First-principles data

HSE06+D3(BJ) run on C5H6N2O5 (space group P-1), biaxial ε∥ = +1.2%, (001) plane finished: mean electron mass = 7.13 electron masses
DFT-PBEsol run on Br4 Mn1 Rb2 (space group Fmmm), +2% uniaxial deformation along [001] (remark: doubtful) finished: mean electron mass = 4.69 electron masses
rVV10 run on C26H8Br2F14N2O4 (space group P-1) (remark: doubtful: two programs disagree under rVV10) finished: mean electron mass = 3.39 electron masses
mBJ run on Bi2 O7 Si2 (space group C2/m), biaxial ε∥ = +0.5%, (001) plane finished: mean electron mass = 0.83 electron masses
M06-SX run on As1 K1 S3 (space group Immm) (remark: doubtful) finished: mean electron mass = 1.24 electron masses
DFT-PBEsol run on As1 Cs1 K2 O4 (space group I-42m) finished: mean electron mass = 0.43 electron masses
HSEsol run on O3 Ru1 Sr1 (space group P2_1/m) (remark: doubtful) finished: mean electron mass = 3.47 electron masses
r2SCAN+rVV10 run on VNbO5 (space group P4/nmm) (remark: doubtful) finished: mean electron mass = 1.56 electron masses
TASK run on Sn2Cd2S3Se (space group Pmm2) (remark: doubtful) finished: mean electron mass = 0.51 electron masses
HSE06+D3 run on H1 S2 V1 (space group R3m), +3% axial strain along [1-100] at fixed cross-section (remark: doubtful) finished: mean electron mass = 0.99 electron masses
r2SCAN-L run on LaAg5S4 (space group C2/m) finished: mean electron mass = 0.15 electron masses
SCAN+rVV10 run on C10H24Cu2N4O8 (space group P-1), at 2 GPa (remark: not the ground state; doubtful) finished: mean electron mass = 4.76 electron masses
DFT-r2SCAN run on Cs1 Ga1 Te2 (space group Ama2), under +2.25% shear between [100] and [001] finished: mean electron mass = 0.76 electron masses
MVS run on Al1 N1 (space group R3m) finished: mean electron mass = 0.46 electron masses
DFT-r2SCAN run on K1 La1 O6 Sn1 Zr1 (space group I-4), biaxial ε∥ = +2%, (110) plane (remark: doubtful) finished: mean electron mass = 0.75 electron masses
MS0 run on N4 Sn1 Y2 Zn1 (space group I-42m) finished: mean electron mass = 0.22 electron masses
DFT-r2SCAN run on Al4 As1 Ga2 Sb5 (space group Cm) finished: mean electron mass = 0.20 electron masses
DFT-PBEsol run on Hg2 S5 Se2 Zn5 (space group R3m), biaxial ε∥ = +1.6%, (0001) plane finished: mean electron mass = 0.08 electron masses
GLLB-SC run on C4H5IN2O (space group P-1), at 8 GPa finished: mean electron mass = 2.07 electron masses
HISS run on cubic perovskite BaZrO3, biaxial ε∥ = -3%, (110) plane finished: mean electron mass = 0.47 electron masses
DFT-HSE06 run on Bi2 O2 Se1 (space group I4/mmm), +1.5% uniaxial deformation along [100] finished: mean electron mass = 0.18 electron masses [observed: unstrained Bi2 O2 Se1 (body-centred tetragonal, I4/mmm): electron mass = 0.14 m_e (single crystal, in the basal plane, 10 K, ARPES)]
DFT-r2SCAN run on Al5 Ga2 P7 (space group R3m) finished: mean electron mass = 0.35 electron masses
r2SCAN+D3(BJ) run on As2 S3 (space group P-1) (remark: doubtful) finished: mean electron mass = 0.88 electron masses
DFT-PBEsol run on C4 Hf1 Si1 Zr2 (space group P3m1), at 10 GPa finished: mean electron mass = 0.48 electron masses
DFT-PBEsol run on Cd1 Pb4 S4 Se1 (space group R3m), +2.25% axial strain along [11-20] at fixed cross-section finished: mean electron mass = 0.15 electron masses
DFT-r2SCAN run on Ag1 Al1 Sc4 Se8 (space group P-42m) (remark: doubtful) finished: mean electron mass = 2.94 electron masses
rVV10 run on C16H8Se3 (space group P212121), on the lattice of C16H8S3 finished: mean electron mass = 2.63 electron masses
DFT-PBEsol run on Ba1 Bi1 O6 P1 (space group P312) finished: mean electron mass = 0.47 electron masses
DFT-r2SCAN run on YTaNi2Sn2 (space group R3m) finished: mean electron mass = 0.44 electron masses
r2SCAN+rVV10 run on ZrSn4S7Se3 (space group P3m1) finished: mean electron mass = 0.54 electron masses
DFT-HSE06 run on Li2 Mg1 Sn1 Te4 (space group I-4) (remark: doubtful) finished: mean electron mass = 0.46 electron masses
r2SCAN+D3(BJ) run on C9H6FNO3Se (space group P-1) (remark: doubtful) finished: mean electron mass = 3.02 electron masses